Mo2CaB6 [P6/mmm] by PBE -> atomic volume 10 Å³/atom
CoLiO2 [Pmma] by r2SCAN -> atomic volume 8 Å³/atom [expt.: CoLiO2 (R-3m): volume 8.04 Å³/atom (298 K, diffraction)]
Bi4PtPd5 [Pmm2] by r2SCAN -> atomic volume 20 Å³/atom
Ni9Si2O15 [P1] by r2SCAN+U -> atomic volume 10 Å³/atom
PbSnB2O6 [P-31c] by r2SCAN -> atomic volume 12 Å³/atom
Y3BC3 [P4/mmm] by r2SCAN -> atomic volume 15 Å³/atom
Li7SiSb [P3m1] by r2SCANh -> atomic volume 16 Å³/atom
MnSr3Te4 [R-3m] by r2SCAN+rVV10 -> atomic volume 34 Å³/atom